First-principles data

Q: What does PET-MAD-S 1.6 (machine-learned potential) give for rock-salt CsBr (Fm-3m)?
A: The G_VRH is 5.46 GPa, the Young's modulus (Voigt–Reuss–Hill average) is 13.96 GPa, the total energy with respect to the CsCl structure type is 8.38 meV per atom, the Poisson's ratio from the Hill-averaged bulk and shear moduli is 0.279, the longitudinal sound speed in the polycrystalline material is 2.218 km s⁻¹ and the S-wave velocity of the polycrystalline material is 1.229 km s⁻¹.
When CsBr (CsCl type, Pm-3m) is measured, the longitudinal speed of sound is 2.491 km/s (single crystal, 286 K, Hill average of single-crystal constants, ultrasonic pulse) and the transverse speed of sound is 1.413 km/s (single crystal, 286 K, Hill average of single-crystal constants, ultrasonic pulse). When CsBr (Pm-3m) is measured, the shear modulus is 8.8 GPa, the Young's modulus is 22.4 GPa (polycrystal, 293 K, Hill average computed from single-crystal elastic constants) and the Poisson's ratio is 0.27 (isotropic value compiled from measured elastic data).

Task: estimate the PBE result for hexagonal La2O2S (P-3m1) (+0.75% biaxial strain in the (0001) plane).
Answer: energy relative to the unstrained structure 1.054 meV per atom and average in-plane normal stress (+ tensile, − compressive) 1.234 GPa

Q: What does PBE give for Au2CuSn3 (C2/m) (+2% uniaxial strain along [010], other dimensions held) (remark: doubtful)?
A: The energy relative to the unstrained structure is 2.432 meV per atom.

Task: estimate the PET-OMAD-S (machine-learned potential) result for LaYLu2O6 (Pm) (-1% uniaxial strain along [100]).
Answer: energy relative to the unstrained structure 0.721 meV per atom and stress along the uniaxial loading direction (positive for tension) -1.666 GPa

Task: estimate the PET-MAD-S 1.6 (machine-learned potential) result for TaSbO5 (I4mm) (remark: without LO-TO splitting).
Answer: highest Γ-point phonon frequency 999 cm-1

Q: What does PBE+D3(BJ) give for CuBiSe2 (Pmmn)?
A: The longest center-to-vertex distance in the Bi coordination polyhedron is 3.039 Å.

Task: estimate the r2SCAN result for B20 PtAl (at 6 GPa).
Answer: temperature of fusion (T_fus) 1979 K
Experiment gives PtAl (P213) at ambient pressure a melting point of 1827 K.

Q: What does PBE give for Mn2Rh2SbPb3 (Pm)?
A: The magnetic moment is 0.00 μB per atom.

Task: estimate the PET-OMat-S (machine-learned potential) result for K4PbP2 (R-3m).
Answer: formation energy -0.13 eV per atom

Task: estimate the PBEsol result for ordered Ba0.5Sr0.5TiO3 (Cm).
Answer: unit-cell parameter a 5.592 Å, unit cell dimension b 5.583 Å, lattice constant c 7.893 Å, density 5.615 g/cm³, nearest-neighbor distance averaged over all atoms 2.058 Å and β angle of the conventional unit cell 90.13 deg

Task: estimate the PBEsol result for YInGa2O6 (Cm) (remark: doubtful).
Answer: hole conductivity effective mass (directional harmonic mean) 1.507 m_e

Q: What does PBEsol give for CuAgBr2 (R3m) (-1% uniaxial strain along [0001])?
A: The volume per atom is 25.1 Å^3/atom.

Task: estimate the PBEsol result for MnCoW2O8 (P2).
Answer: shortest center-to-vertex distance in the O coordination polyhedron 1.817 Å and longest center-to-vertex distance in the O coordination polyhedron 2.122 Å

Task: estimate the PBE result for V3Fe3C (Fd-3m).
Answer: magnetic moment 0.40 μB per atom

Q: What does PBE+U give for Tl4MnF7 (I-4m2)?
A: The magnetic moment is 0.00 μB per atom.

Q: What does PBE give for AuSbAsCl (R3m)?
A: The volume per atom is 25.5 Å^3/atom.

Q: What does HSE06@PBE give for hexagonal La2O3?
A: The calculated energy gap is 5.72 eV.
When it is measured, the band gap is 5.4 eV (single crystal, optical absorption edge).

Q: What does r2SCAN give for ScCu2InO4 (P-3m1) (+2% biaxial strain in the (0001) plane) (remark: without LO-TO splitting)?
A: The highest Γ-point phonon frequency is 733 cm-1.

Q: What does PBEsol give for cubic SrTiO3 (+1% uniaxial strain along [111])?
A: The energy relative to the unstrained structure is 0.928 meV per atom and the stress along the uniaxial loading direction (positive for tension) is 2.757 GPa.

Q: What does revPBE+D3(BJ) give for Al4Se3S (P3m1) (-3% biaxial strain in the (0001) plane)?
A: The hole conductivity effective mass (directional harmonic mean) is 0.446 m_e, the energy relative to the unstrained structure is 17.56 meV per atom and the average in-plane normal stress (+ tensile, − compressive) is -4.106 GPa.

Q: What does PBEsol give for Y3AlO6 (R3) (-1.2% uniaxial strain along [11-20])?
A: The energy relative to the unstrained structure is 1.120 meV per atom and the stress along the uniaxial loading direction (positive for tension) is -2.303 GPa.

Q: What does SevenNet-l3i5 (machine-learned potential) give for ordered SrZr0.5Ti0.5O3 (P4/mmm)?
A: The formation energy is -3.15 eV per atom.

Task: estimate the PBE+D3 result for ordered InGa0.5Al0.5O3 (R3).
Answer: electron effective mass m* 0.21 m_e

Q: What does LDA give for MnFe6Co (I4/mmm)?
A: The electronic density of states near the Fermi level (within about 0.4 eV) is 0.952 states/eV per atom, the spin polarisation near the Fermi level is 21.83 % and the maximum local spin moment is 2.365 μ_B.